First-principles data

compound  symmetry  system  functional  remark  electron affinity [eV]  measured
O$_5$Ta$_2$  Pmmn  (010) face, 13.0 Å slab  rev-vdW-DF2  -  4.77  O5Ta2 (phase not stated): electron affinity 3.3 eV
MgN$_2$Si  P3m1  (11$\bar{2}$0) face, 6.2 Å slab  HSE06@PBE  -  2.79  -
LaAsTe  Pnma  (010) surface, 4.1 Å film  r2SCAN meta-GGA  -  4.65  -
AlBN$_2$  P3m1  (11$\bar{2}$0) face, 5.7 Å slab  HSE06@PBE  -  2.40  -
In2SeS  R3m  sheet, 2 layers  PBE+D3(BJ)  doubtful  4.85  -
GeSeSnTe  R3m  (11$\bar{2}$0) face, 8.3 Å slab  HSE06 hybrid DFT  -  3.87  -
quartz (O$_2$Si)  P3$_2$21  (0001) face, 11.0 Å slab  HSE06@PBE  -  4.22  O2Si (phase not stated): electron affinity 0.9 eV
rock-salt CsCl  Fm-3m  (110) surface, 22.5 Å film  DFT (PBE)  -  1.26  -
hexagonal Na$_3$Sb  P6$_3$/mmc  (0001) face, 14.2 Å slab  RPBE  -  2.09  Na3Sb (P63/mmc): electron affinity 2.1 eV
N$_2$OTi$_2$  Cmc2$_1$  (110) face, 20.5 Å slab  DFT (PBEsol)  -  2.59  -
wurtzite BN  -  (11$\bar{2}$0) face, 5.1 Å slab  DFT (PBE)  -  2.52  BN (cubic, F-43m): electron affinity -0.3 eV
cubic InP  F$\bar{4}$3m  (110) face, 10.5 Å slab  PBE+D3  -  4.14  electron affinity 4.4 eV ((110) face, derived from the photoelectric threshold)
AuAlC2N4  C2/m  (010) surface, 4.8 Å film  DFT (PBEsol)  -  3.12  -
InGaS2  R3m  sheet, 2 layers  PBE+D3(BJ)  doubtful  4.84  -
monoclinic Ga$_2$O$_3$  -  (100) face, 6.0 Å slab  HSE06@PBE  -  4.44  electron affinity 4 eV (single crystal, (100) face, photoemission spectroscopy)
GeP  C2/m  atomically thin sheet, 1 ML  DFT (PBEsol)  -  4.01  -
Al$_3$AsP$_2$  Imm2  (010) face, 17.8 Å slab  r2SCAN meta-GGA  -  4.42  -
1T-PtSe2  P-3m1  sheet, 1 layer  DFT-LDA  -  4.57  -
As$_4$GaIn$_4$P  I$\bar{4}$m2  (100) face, 6.3 Å slab  DFT (PBEsol)  -  4.67  -
Ca$_2$ClSb  P3m1  (11$\bar{2}$0) face, 6.9 Å slab  DFT (PBE)  -  2.80  -
rock-salt PbTe  Fm-3m  (001) surface, 12.9 Å film  HSEsol  doubtful: the k-points may have missed a band edge, or a crossing of bands  3.44  PbTe (Fm-3m): electron affinity 4.7 eV
In2AlAsSb2  P3m1  (11-20) surface, 6.7 Å film  DFT (PBE)  -  4.45  -
AlGaInP$_3$  P3m1  (11$\bar{2}$0) face, 7.9 Å slab  HSE06@PBE  -  3.89  -
AlN$_2$Sc  P3m1  (11$\bar{2}$0) face, 10.0 Å slab  DFT (PBEsol)  -  2.10  -